Simulation summary

B2 MgAg (Pm-3m, #221) (+1.5% uniaxial strain along [110]) was studied in PET-OMAD-S (machine-learned potential), where its E_strained − E_unstrained equals 0.796 meV per atom and its stress along the uniaxial loading direction (positive for tension) equals 1.016 GPa.

Within DFT (LDA), GaGeSbSe4 (I-4m2, #119) (at 3 GPa) is found to have a lattice parameter along the a axis of 5.413 Å, a c of 10.43 Å, a density of 6.302 g/cm3, an average nearest-neighbor distance of 2.632 Å, a shortest Ge–neighbor distance in the first coordination shell of 2.676 Å and a first-shell Ge bond distance (max.) of 2.710 Å.

rock-salt vanadium carbide (Fm-3m, #225) was studied in GFN1-xTB (tight binding) (remark: without LO-TO splitting), where its highest Γ-point phonon frequency equals 434 1/cm.

Zr4AlSn (P-6m2) was studied in DFT-PBEsol, where its V/N equals 20.7 Å³/atom.

Within GW (G0W0 from PBE), MgCdZn2O4 (Amm2, #38) (+2% uniaxial strain along [100]) is found to have a calculated band gap of 1.70 eV.

Zn6STe5 (Cm, #8) was studied in DFT-PBE, where its formation energy equals -0.49 eV/atom.

PbZnTe2 (P-6m2, #187) was studied in PBE+D3(BJ), where its mh* (harmonic average over directions) equals 0.448 m_0.

Within DFT-PBEsol, PtCoGeSi (Pmn21) is found to have a V/N of 13.8 Å³/atom.

Ag3Cu3Sn2 (Pmm2) (+0.75% biaxial strain in the (100) plane) was studied in DFT-PBEsol (remark: doubtful), where its E_strained − E_unstrained equals 1.067 meV per atom.

Within MACE-MPA-0 (machine-learned potential), rutile manganese dioxide (+2.4% biaxial strain in the (001) plane, other dimensions held) is found to have an E_strained − E_unstrained of 9.881 meV per atom and an average in-plane normal stress (+ tensile, − compressive) of 6.225 GPa.

HfNi6Ge3Si3 (P-6m2, #187) (-2.25% biaxial strain in the (0001) plane) was studied in PET-MAD-S 1.6 (machine-learned potential), where its E_strained − E_unstrained equals 12.90 meV per atom and its average in-plane normal stress (+ tensile, − compressive) equals -7.729 GPa.

Within DFT-PBE, Zn2Sn2P3As (C2, #5) (+2% biaxial strain in the (010) plane) (remark: doubtful: the gap is so narrow that the bands may be inverted) is found to have a mh* (harmonic average over directions) of 0.117 m_0.

Within MACE-MPA-0 (machine-learned potential), Ti3Si3N8 (P-6, #174) is found to have an incompressibility of 122 GPa.

Within DFT-PBEsol, YSc2InN4 (I4/mmm, #139) is found to have an incompressibility of 190 GPa.

antifluorite magnesium germanide was studied in DFT-r2SCAN, where its incompressibility equals 56 GPa. Experimentally, it has a bulk modulus of 54.6 GPa (Voigt average from measured stiffnesses).

HfTiO4 (Pmmn) (at 8 GPa) was studied in DFT-PBEsol (remark: doubtful), where its mh* (harmonic average over directions) equals 1.048 m_0.

Within DFT-PBE, a sheet of WMoS4 is found to have an IP of 5.78 eV.

Within PET-OMat-S (machine-learned potential), CaCl2-type vanadium dioxide (remark: doubtful: it relaxed to a cell whose proportions differ from the given one's by over 8%) is found to have a V/N of 10.3 Å³/atom. When VO2 (P21/c) is measured, the volume is 9.79 Å³/atom (diffraction).

YLuAl2O6 (P-3m1, #164) was studied in DFT-PBEsol, where its mh* (harmonic average over directions) equals 1.261 m_0.

Within rev-vdW-DF2, orthorhombic iron tetraboride is found to have a density of states N(E) averaged over approximately EF ± 0.4 eV of 0.363 states/eV per atom.

Within rigid-ion Morse (force field), TiSi2O6 (C2, #5) (-0.8% biaxial strain in the (001) plane) is found to have a V/N of 14.1 Å³/atom.

ScInN2 (R-3m) (-1% biaxial strain in the (0001) plane) was studied in r²SCANh, where its calculated band gap equals 2.93 eV.

Sr2ZrTiO6 (Fm-3m, #225) was studied in LDA+U, where its calculated band gap equals 2.67 eV.

Within PBE+D3(BJ), V2WMoS8 (Pmm2, #25) (-0.75% biaxial strain in the (010) plane) is found to have an E_strained − E_unstrained of 1.710 meV per atom and an average in-plane normal stress (+ tensile, − compressive) of -1.935 GPa.

Cs2AuPI6 (P4/mmm) was studied in DFT-PBEsol, where its V/N equals 36.5 Å³/atom.

Within GFN1-xTB (tight binding), Ge3Si11 (R3m, #160) (+1% uniaxial strain along [0001], other dimensions held) is found to have a mh* (harmonic average over directions) of 0.235 m_0, an E_strained − E_unstrained of 1.059 meV per atom and a stress along the uniaxial loading direction (positive for tension) of 1.495 GPa.

Within DFT-r2SCAN, GeSi5 (Pmma, #51) (-0.8% uniaxial strain along [010]) is found to have a V/N of 20.4 Å³/atom.

Zr5Al2C3 (R-3m, #166) was studied in DFT-PBEsol (remark: without LO-TO splitting), where its highest Γ-point phonon frequency equals 602 1/cm.

Within DFT-PBE, YGaN2 (P4/mmm) is found to have a density of 6.017 g/cm3, an average nearest-neighbor distance of 2.331 Å, a lattice parameter along the a axis of 3.324 Å, a c of 4.662 Å and a Ga-site bond length averaged over the 6 nearest neighbours of 2.344 Å.

Within DFT-PBEsol, AsTe (Fm-3m) (+0.8% uniaxial strain along [111]) (remark: doubtful) is found to have a density of states N(E) averaged over approximately EF ± 0.2 eV of 0.537 states/eV per atom and a mean carrier speed at the Fermi energy of 14.80 10⁵ m/s.

Within DFT-PBE, ordered Sn0.5Si0.5O2 (C2/m, #12) (remark: doubtful) is found to have a mh* (harmonic average over directions) of 2.794 m_0.

Co2Ni2SiGe3 (Pm) (-2% uniaxial strain along [010]) was studied in DFT-PBEsol, where its first-shell Ni bond distance (max.) equals 2.838 Å and its mean ε_trans equals 0.822 %.